At the HSE06+BSE level, IKO₆Sr₂ in R3̄ (+1.5% equibiaxial strain in (112̄0)) (remark: doubtful: the cells may differ in a second way, such as a distortion that only some of them made, so their differences needn't come from the stated change) shows a binding energy of the lowest direct exciton of 1.830 eV and an energy of the lowest bright exciton of 4.136 eV.

According to r²SCAN, ordered SrSe₀.₅Te₀.₅ in R3m has a formation energy of -2.11 eV/atom.

According to SevenNet-0 (machine-learned potential), LaRu2GeP in I4mm (+2% biaxial strain in the (001) plane, other dimensions held) (remark: without LO-TO splitting) has a highest zone-center phonon frequency of 321 cm-1.

At the HSE12s+SOC level, palladium lead fluoride (PdPbF₆) in R3̄ (remark: doubtful: it relaxed to a cell whose proportions differ from the given one's by over 8%) shows a mean electron effective mass of 0.61 m_e.

According to PBEsol, Au₂CsK₂P₂Rb in Pm (remark: doubtful) has a static dielectric constant of 13.6.

According to PBEsol, Au₂KRbSSe in Amm2 (-1% equibiaxial strain in (001)) has a volume of 29.1 Å³/atom.

According to AM05, barium yttrium oxide (Ba₂YO₄) in I4/mmm has a volume of 18.2 Å³/atom.

At the r2SCAN+D3(BJ) level, Cd₄S₆SeZn₃ in R3m (at 3 GPa) shows a volume of 21.9 Å³/atom.

At the PET-MAD-S 1.6+D3(BJ) (machine-learned potential) level, zircon-type LaO₄V shows a volume of 15.0 Å³/atom. Experimentally, LaO4V (P21/c) has a volume of 13.90 Å³/atom (293 K, diffraction).

At the HSE06 level, WC-type NNb (sheared by +1.2% between the [112̄0] and [0001] axes) (remark: without LO-TO splitting) shows a highest zone-center phonon frequency of 572 cm-1.

At the PBEsol level, calcium copper germanide (CaCuGe) in P6̄m2 (lattice parameters set to SrCuGe values) shows a phonon-limited resistivity at 300 K of 21.0 μΩ cm.

According to r²SCAN, lithium niobium oxide (Li₃NbO₄) in I4/mmm (+1.5% equibiaxial strain in (110)) (remark: without LO-TO splitting) has a highest zone-center phonon frequency of 693 cm-1.

At the HISS level, thallium gallium aluminum arsenide (Tl₂Ga₂AlAs₅) in I4̄m2 shows a computed smallest direct gap of 0.681 eV and a hole mass (harmonic mean over directions) of 0.089 m_e.

According to PBEsol, BaZnAl₃ intermetallic in I4mm has a volume of 22.0 Å³/atom.

According to PBEsol, GeHfO₈Zr₂ in C2/m (remark: without LO-TO splitting) has a highest zone-center phonon frequency of 786 cm-1.

At the optB88-vdW level, Cd3SSe2 in Cc shows a volume of 28.4 Å³/atom.

According to LDA, Mg4Cd2TeSe5 in P1 has a formation energy of -0.93 eV/atom.

According to LDA, ordered In₀.₅Ga₀.₅S in I4/mcm (remark: doubtful) has a lowest optical phonon at the zone centre (negative if imaginary) of -58.77 cm⁻¹.

At the LDA level, AlBr₄I₂MgTl in C2 shows a formation energy of -1.56 eV/atom.

According to r2SCAN+rVV10, tin sulfide (SnS) in Cmc2₁ has a longest distance from Sn to its first shell of neighbours of 2.659 Å.

According to vdW-DF3-opt2, CaScCu2Ga2 in P-3m1 has a formation energy of -0.49 eV/atom.

At the r2SCAN-L level, lanthanum gallium copper oxide (LaGa₂Cu₃O₆) in C2/m shows a computed band gap of 1.40 eV.

According to r²SCAN, RuRh₃Al₄ intermetallic in P4/mmm (remark: without LO-TO splitting) has a highest zone-center phonon frequency of 416 cm-1.

At the r²SCAN level, beryllium oxide (BeO) in F4̄3m shows a lattice constant a of 3.801 Å, a density of 3.024 g/cm³, a mean distance to the nearest neighbour of 1.646 Å and a shortest distance from Be to another atom of 1.646 Å. As measured, BeO (P63mc) has a density of 3000 kg/m³ (300 K).